crystal, symmetry, case, experiment, theory, remark, average volume per atom [Å³ per atom]
HfTe, P4/nmm, +3.6% biaxial strain in the (001) plane, -, optPBE-vdW, -, 27
SnPb7Se4Te4, Pm, -0.8% biaxial strain in the (010) plane, -, rev-vdW-DF2, -, 31
tetragonal GeH₈, I4̄m2, at 1 GPa, -, DFT (LDA), -, 8
orthorhombic Mn₂In, Cmcm, -, -, DFT-HSE06, not the ground state; doubtful: it relaxed to a cell whose proportions differ from the given one's by over 8%, 19
Cd6TiO8, Fm-3m, -, -, DFT-r2SCAN, -, 14
orthorhombic Mg₃P₂O₈, Cmce, -, Mg3P2O8 (P21/c): volume = 12.18 Å³/atom (diffraction), PET-OMat-S (machine-learned potential), -, 10
orthorhombic BaGa₂B₂O₇, Cmcm, -4.5% isotropic strain within the (001) plane, unstrained BaGa2B2O7 (Cmcm): volume = 12.36 Å³/atom (diffraction), MACE-MPA-0 (machine-learned potential), -, 12
monoclinic CuBa₂Fe₂N₃, C2/c, -, -, DFT-r2SCAN, -, 17
monoclinic K₂SrCd₂Te₄, C2/m, -0.8% isotropic strain within the (010) plane, -, PET-OMat-S (machine-learned potential), -, 37
tetragonal YLuTa₂O₈, I4̄, -, -, DFT-r2SCAN, -, 12
monoclinic C₂H₇NS, Cc, at 1.5 GPa, "C2H7NS (Cc) at ambient pressure: volume = 9.54 Å³/atom (193 K, diffraction)", HSE06+D3, -, 9
monoclinic strontium superoxide, C2/c, -, -, DFT-PBEsol, -, 12
rhombohedral germanium carbide, R3m, -, -, DFT-PBEsol, -, 12
hexagonal Pt₂Si₃, P6₃/mmc, +1% isotropic strain within the (101̄0) plane, -, SevenNet-l3i5 (machine-learned potential), -, 16
hexagonal La₂GaAl₂Ge, P6̄m2, -, -, TM, -, 23
tetragonal CsCd₄Bi₃, P4/mmm, under uniaxial strain of +2.4% in the [110] direction, -, DFT-r2SCAN, -, 35
orthorhombic In₄NP₂Sb, Pmm2, -, -, DFT-r2SCAN, -, 25
tetragonal W₂Mo₅, I4/mmm, -, -, DFT-r2SCAN, -, 16
NiZn2Ga, P63/mmc, -, -, DFT-PBEsol, -, 14
triclinic V₂S₃O₉, P1, -, -, PBE+U, -, 15
cubic MgCdGe, F4̄3m, under uniaxial strain of +0.75% in the [111] direction, -, DFT-HSE06, -, 22
cubic phosphorus, Pa3̄, at 4.5 GPa, "P (Cmce) at ambient pressure: volume = 19.03 Å³/atom (293 K, diffraction)", HSE06+D3(BJ), -, 13
WAlO4, P21/c, -, WAlO4 (C2/m): volume = 9.78 Å³/atom (diffraction), DFT-PBEsol, -, 10
orthorhombic Ru₃NiAl₄, Cmmm, under uniaxial strain of +1.6% in the [001] direction, -, DFT-PBEsol, -, 13
tetragonal Ti₅ZnPb₂, I4/mmm, -, -, DFT-PBEsol, -, 18
monoclinic C₁₄H₈Se₂, P2₁/c, at 6 GPa, "C14H8Se2 (P21/c) at ambient pressure: volume = 12.07 Å³/atom (298 K, diffraction)", HSE06+D3, -, 9
cubic CoCuBi, F4̄3m, -, -, DFT-PBEsol, -, 18
Mg2GaAl3O8, R3m, -2.4% biaxial strain in the (10-10) plane, -, DFT-r2SCAN, -, 9
orthorhombic TaIrO₄, Pmn2₁, -, -, DFT-PBEsol, -, 11
monoclinic Ga₈Al₄AsPSb₁₀, Cm, -, -, DFT-r2SCAN, -, 28
trigonal Ga₂InPAs₂, P3m1, -, -, DFT-r2SCAN, -, 24
rhombohedral TiSi₄C₅, R3m, -, -, DFT-r2SCAN, -, 11